LiGdAg3Ir3(SO4)8 (C2) | r²SCAN (remark: the magnetic order is undecided) | net spin moment 0.15 μB/atom
tetragonal ZnRu₂MgSi₂ (P4̄m2) | r²SCAN | ρ 7.21 g/cm³ | decomposition energy (negative if stable) 159 meV atom⁻¹ | E_coh 4.53 eV/atom | density of states at the Fermi level 0.21 per eV per atom
TiSnO4 (P2/c) | HSE | calculated band gap E_g 4.36 eV
hexagonal Al₃RuSc₂(213̄0) (P6₃/mmc) | r²SCAN | surface energy γ 1.62 J/m²
NbMn (Pm-3m) | r²SCAN | net spin moment 0.00 μB/atom
cubic indium digermanate | r²SCAN | E_form -1.84 eV/atom
monoclinic SnAg₂F₈ (C2/m) | r²SCAN | bulk elastic modulus 46 GPa
CaCu5-type Co₅Th(112̄1) | r²SCAN | workfunction 3.82 eV
ZnBeO2 (Pca21) | HSE | calculated band gap E_g 4.70 eV
CaAu3Al7 (R-3c), (10-10) surface | r²SCAN | workfunction 3.99 eV
monoclinic HfSc₇Gd₇BaO₁₆(010) (Cm) | r²SCAN | E_vac − E_VBM 3.16 eV
tetragonal GaZn₂CuTe₄ (I4̄2m) | r²SCAN+rVV10 | ρ 5.83 g/cm³ | decomposition energy (negative if stable) 5 meV atom⁻¹ | E_coh 2.97 eV/atom
zeta-Ta₄C₃ | r²SCAN | volume per atom 12.3 A^3/atom
monoclinic Al₃LaCaS₇ (P2₁) | an estimate of Ce³⁺'s light (PBEsol ΔSCF and a learned potential's force constants) | estimated Stokes shift of the Ce³⁺ emission 0.21 eV | estimated PL linewidth of each Ce(III) doublet component at T = 300 K 177 meV
hexagonal V₂Ti₃As₃(101̄2) (P6₃/mcm) | r²SCAN+rVV10 | surface energy γ 1.65 J/m²
Rh2O3(II)-type Fe2O3 (Pbcn) | r²SCAN+U | modulus of rigidity (G) 96 GPa | modulus of elasticity 250 GPa; vs measured: Fe2O3 (hematite, R-3c): Young's modulus = 275 GPa; Fe2O3 (trigonal, R-3c): shear modulus = 93 GPa (293 K, polycrystal average from single-crystal data)